First-principles data

HSE06 hybrid DFT gives rhombohedral Cd1 I3 Tl1 in R3c, No. 161 a calculated band gap of 1.74 eV.

r2SCAN meta-GGA gives monoclinic In1 Na2 S4 Sb1 in P2/m, No. 10 a calculated min. direct gap of 1.73 eV.

PBEsol+DMFT at 600 K with U = 7.1 eV, paramagnetic gives monoclinic Co1 Li4 O6 Ti1 in P2/m, No. 10 (u: 7.1, double counting: following, kelvin: 600) a PM-state E_gap (DMFT) of 0.4 eV, a largest long-lived local moment of the paramagnet along a single axis from dynamical mean-field theory of 1.0 μ_B and a highest DMFT-calculated instantaneous local moment along the quantization axis of 1.54 μ_B.

r2SCAN meta-GGA predicts that HfNi3Au2 in R3m has a volume of 14.2 Å3/atom.

r2SCAN meta-GGA gives Sr2InO3Br in P4/nmm an ion-clamped dielectric constant (r²SCAN) of 3.73.

r2SCAN+rVV10 predicts that tetragonal Ag2 Ba1 S4 Si1 in I4̄2m, No. 121 has a net magnetization of 0.00 μB per atom.

r2SCAN meta-GGA predicts that tetragonal BaO2 in I4/mmm has a calculated min. direct gap of 2.69 eV.

r2SCAN meta-GGA predicts that orthorhombic F2 Ir1 O2 in Fdd2, No. 43 has a calculated band gap of 0.00 eV.

G0W0@r2SCAN, before the exciton predicts that cubic Ba2 O6 Sn1 Zr1 in Fm3̄m, No. 225 has a calculated QP gap Eg (G₀W₀, no e–h interaction) of 6.37 eV.

DFT (PBE) gives tetragonal B2 Co5 P1 in I4/mcm, No. 140 a crystallographic density Dx of 7.88 g cm⁻³, an energy relative to the most stable decomposition products of 62 meV/atom, a cohesive energy of the solid of 5.49 eV atom⁻¹ and a density of states at the Fermi level of 0.78 per eV per atom.

r2SCAN linear response, mean field predicts that orthorhombic Ba1 Cl5 Mn1 in Pmmm, No. 47 has a mean-field Néel temperature T_N from linear-response theory of 270 K.

r2SCAN meta-GGA predicts that orthorhombic Mn1 Rh2 in Pnma, No. 62 has a maximum magnetic moment on an individual atom of 3.68 μ_B, a magnetization of 0.00 T, an absolute DOS spin polarization at EF of 0.0 % and an energy advantage of parallel spin alignment over the best alternative arrangement of -153.1 meV per magnetic atom.

DFT (PBE) gives B2 ScIr in Pm3̄m, No. 221 an enthalpy of formation of -1.02 eV atom⁻¹. Experiment gives it a formation enthalpy of -180 kJ/mol (give or take 0.031, by direct synthesis calorimetry).

r2SCAN+rVV10 predicts that rhombohedral Co2 O6 Rb1 Te1 in R3, No. 146 has a crystallographic density Dx of 4.73 g cm⁻³, an energy relative to the most stable decomposition products of 261 meV/atom and a cohesive energy of the solid of 4.21 eV atom⁻¹.

HSEsol predicts that K2HgGeS4 in I-42m has an enthalpy of formation of -0.84 eV atom⁻¹.

r2SCAN+U predicts that cubic Co3 F8 Li2 in P4₃32, No. 212 has a volume of 11.6 Å3/atom.

r2SCAN meta-GGA predicts that BaRh2PbSb in I4mm has a volume of 25.5 Å3/atom.

r2SCAN meta-GGA predicts that KOH in Cmc21 has a volume of 13.6 Å3/atom. In the lab, KOH (P21/c) shows a volume of 14.04 Å³/atom (diffraction).

r2SCAN+U predicts that orthorhombic Fe1 O4 Rb2 Ti1 in Fddd, No. 70 (remark: the magnetic order is undecided) has a maximum magnetic moment on an individual atom of 3.25 μ_B, a magnetization of 0.00 T and an energy advantage of parallel spin alignment over the best alternative arrangement of 0.0 meV per magnetic atom.

r2SCAN meta-GGA gives monoclinic K1 Li1 O5 Si2 in P2₁, No. 4 an enthalpy of formation of -2.79 eV atom⁻¹.

r2SCAN meta-GGA gives monoclinic Cr1 Rb4 Se3 in Cc, No. 9 a volume of 37.9 Å3/atom.

r2SCAN+rVV10 gives Ti₂PbC MAX phase a net magnetization of 0.00 μB per atom.

r2SCAN meta-GGA predicts that tetragonal Co1 Si3 Th1 in I4mm, No. 107 has an enthalpy of formation of -0.64 eV atom⁻¹.

r2SCAN meta-GGA gives rhombohedral Fe2 O12 Sr3 W2 in R3, No. 146 (element: Fe) a range of ⁵⁷Fe Mössbauer isomer shifts across sites of 0.01 mm/s and an iron-57 quadrupolar splitting (QS) of 0.26 mm/s.

r2SCAN meta-GGA predicts that Mn2Ni2Zn in I4mm has a volume of 12.7 Å3/atom.

HSE06 hybrid DFT gives Sr2CuO2I in R-3m a calculated min. direct gap of 4.10 eV.

HSE06+D3 predicts that trigonal I2 O6 Sr1 in P3, No. 143 has a volume of 16.2 Å3/atom. Experimentally, I2 O6 Sr1 (P-1) has a volume of 16.06 Å³/atom (296 K, diffraction).

PBEsol+DMFT at 600 K with a fixed double counting gives cubic Al1 Au1 Li1 Mn1 in F4̄3m, No. 216 (double counting: fixed, kelvin: 600) a magnetic-ion share of the DMFT DOS at the gap edge where that share is smaller (0 if gapless or if a wide band sets the gap) of 0.0 %.

HSE06 hybrid DFT predicts that tetragonal O5 S2 Ti2 Y2 in I4/mmm, No. 139 has a calculated min. direct gap of 1.96 eV. As measured, it has a band gap of 1.9 eV (Ruddlesden-Popper type layered perovskite, tetragonal, powder, UV-vis diffuse reflectance spectroscopy).

G0W0@r2SCAN gives cubic Ba2 Ca1 Mo1 O6 in Fm3̄m, No. 225 an offset of the lowest direct bandgap above the fundamental bandgap in one-shot GW before excitonic corrections of 0.06 eV.

r2SCAN+rVV10 gives rhombohedral Cl3 Ge1 K1 in R3̄, No. 148 a volume of 29.9 Å3/atom.

r2SCAN meta-GGA predicts that monoclinic In2 O11 Te4 in C2/c, No. 15 (no spin) has a volume of 14.2 Å3/atom.